Calculated properties

Q: What does DFT-PBEsol give for ZnO?
A: The C33 is 215.8 GPa, the C44 is 35.86 GPa, the polycrystalline Poisson's ratio ν (Hill average) is 0.374, the aggregate compressional wave velocity VP is 5.889 km/s, the shear sound speed (polycrystalline) is 2.645 km/s and the Debye temperature from elastic wave velocities is 390.2 K.
As measured, it has a C33 of 218 GPa (zincite, single crystal, 298 K), a C44 of 42.47 GPa (single crystal, 300 K), a Poisson's ratio of 0.35 (wurtzite, single crystal, average computed from measured stiffnesses), a longitudinal speed of sound of 6.35 km/s, a transverse speed of sound of 2.945 km/s (300 K) and a Debye temperature of 415 K.

Q: What does PBE+D4 give for Ga2AlAs3 (space group P3m1) (-1.6% (10-10) biaxial strain)?
A: The strain energy per atom is 5.465 meV atom⁻¹ and the average of the two in-plane principal stresses (tension taken as positive) is -2.447 GPa.